Simulation summary

r²SCAN gives ScAu2Al (Fm-3m) an average volume per atom of 18 A^3/atom.
r²SCAN predicts that CrMg26O27 (I4/mmm) has an average volume per atom of 9 A^3/atom.
LDA gives AuSc2 (Pnma) an average volume per atom of 20 A^3/atom.
LDA gives AlB2-type TaB2 an average volume per atom of 9 A^3/atom. As measured, it has a volume of 8.93 Å³/atom (diffraction).
r²SCAN+rVV10 gives AuSr2O2Br (R-3m) an average volume per atom of 23 A^3/atom.
r²SCAN predicts that Cu26Pb (Fm-3m) has an average volume per atom of 12 A^3/atom.